Formula, Symmetry, Case, Method, Remark, Result, measured
InAlPSb, P-4m2, "-3% uniaxial strain along [100], other dimensions held", GGA-PBEsol, -, mean distance to the nearest neighbour 2.512 Å; shortest distance from Al to its first shell of neighbours 2.415 Å; longest distance from Al to its first shell of neighbours 2.614 Å, -
GeSb2S4, R3m, -1.5% biaxial strain in the (0001) plane, rev-vdW-DF2, -, lattice constant a 3.805 Å; lattice constant c 38.34 Å; density 4.605 g/cm³; mean distance to the nearest neighbour 2.648 Å; shortest distance from Sb to its first shell of neighbours 2.651 Å; longest distance from Sb to its first shell of neighbours 2.901 Å, -
MnFeGaAs, "P2_1, #4", (010) in-plane biaxial strain of +2.25%, GGA-PBEsol, -, lattice constant a 4.749 Å; lattice constant b 4.554 Å; lattice constant c 4.794 Å; density 8.188 g/cm³; mean distance to the nearest neighbour 2.363 Å; shortest distance from As to its first shell of neighbours 2.336 Å, -
T2-MgAl2C2, "P-3m1, #164", (11-20) in-plane biaxial strain of -0.8%, GGA-PBEsol, -, "hole mass (harmonic mean over directions) 0.611 m_e; energy relative to the unstrained cell 1.509 meV/atom; mean in-plane stress, positive in tension -2.491 GPa", -
MgHgSe2, "P3m1, #156", "ε_[1-100] = -0.75%, uniaxial", vdW-DF-cx, without LO-TO splitting, top optical phonon 272 cm⁻¹, -
InAl3P2As2, "Pmm2, #25", (010) in-plane biaxial strain of +3%, PBE0@PBE, -, calculated smallest direct gap 2.538 eV, -
PtPdNi4, "R-3m, #166", -, PET-OMat-S (machine-learned potential), -, volume 13 Å³ per atom, -
ZrNb3Al2C2, "P3m1, #156", at 1.5 gigapascals, MACE-MPA-0 (machine-learned potential), -, volume 15 Å³ per atom, -
RbSn2AsBr2, "P-6m2, #187", -, GGA-PBEsol, -, volume 31 Å³ per atom, -
Rb2Pt3S4, Fmmm, -, GGA-PBEsol, -, volume 25 Å³ per atom, volume = 25.59 Å³/atom (diffraction)
14H-carborundum, "P3m1, #156", (0001) in-plane biaxial strain of -1.6%, GGA-PBEsol, -, mean electron mass 0.48 electron masses, unstrained SiC (phase not stated): electron mass = 0.6 m_e
BaSrF2Cl2, "Imma, #74", "ε_[010] = -1%, uniaxial", r²SCAN+D4, -, calculated band gap 6.2 eV, -